Simulation summary

At the r2SCAN+U+rVV10 level, KPbVBr6 (space group #163) shows an electric field gradient Vzz at K of -0.019 ×10²¹ V/m², a K-site field-gradient asymmetry parameter of 0.00, an abs(CQ) for K of 0.028 MHz, a maximum potassium nuclear quadrupole resonance (NQR) frequency of 0.014 MHz, an electric field gradient Vzz at Pb of 7.86 ×10²¹ V/m² and a Pb-site field-gradient asymmetry parameter of 0.00.

At the DFT-r2SCAN level, TiCo6Al5 (space group #65) shows a d ln μ/d ln V of the magnetic moment μ of 2.80 and a bulk modulus of 177 GPa.

According to DFT-r2SCAN, Sr2GeO4 (space group P21/c) has a Pugh's ductility index (B/G) of 2.03, a longitudinal acoustic velocity of 5.41 km/s, a transverse sound velocity of 2.95 km/s, a Debye-averaged speed of sound of 3.29 km/s, a Debye temperature of 398 K and a minimum lattice thermal conductivity of 1.0 W/m-K.

According to r2SCAN+rVV10, C26H22CuN8O12 (space group #2) has a calculated lowest direct bandgap of 2.18 eV.

At the DFT-r2SCAN level, TaCoRhZn (space group F-43m) shows a bulk modulus B of 214 GPa.

According to DFT-r2SCAN, CoRhAs6 (space group #12) has an average QTAIM charge of Co of 0.16 e, an average QTAIM charge of Rh of -0.14 e and an average QTAIM charge of As of 0.00 e.

At the DFT-r2SCAN level, La2Cu2Sn3 (space group #63) shows a product of resistivity and electron mean free path along the least favourable axis of 104 ×10⁻¹⁶ Ω m².

According to DFT-r2SCAN, ordered NiGe0.25Si0.75 (space group #6) has a ⟨ε2^inter⟩ (800–2500 nm) of 15.

According to DFT-r2SCAN, MgPdPt2B (space group #123) has a volume of 14.5 Å³/atom.

At the DFT-r2SCAN level, BaMgGaAl2 (space group #44) shows a 3p orbital population per Al atom (occupied states) of 2.6 and a DOS-weighted average of E − EF over occupied Al 3p states of -2.38 eV.

At the DFT-r2SCAN level, Y3RhC4 (space group #71) shows a reflectance at 450 nm of 42 %, a reflectance at 550 nm of 42 %, a reflectance at 633 nm of 43 % and a reflectance at 650 nm of 41 %.

According to DFT-r2SCAN, cesium hexafluorogermanate (space group #225) has a formation enthalpy of -3.02 eV/atom.

At the r2SCAN+rVV10 level, Rb3Ce2BiTe6 (space group C2/m) shows a size of the spin moment per cerium atom with spin-orbit interaction included of 1.03 μ_B and a net spin moment with SOC of 1.99 μB per formula unit.

According to r2SCAN+U, h-dysprosium manganite has a mean Dy Bader volume of 12.9 Å³, a mean Mn Bader volume of 9.3 Å³ and a mean O Bader volume of 13.3 Å³.

When TaCr2 (P63/mmc) is measured, the volume is 14.11 Å³/atom (diffraction). According to DFT-r2SCAN, C15 TaCr2 has a volume of 13.7 Å³/atom.

According to r2SCAN+rVV10, ordered InAs0.75P0.25 (space group #25) has an energy offset between the first and second valence bands of 0.00 eV.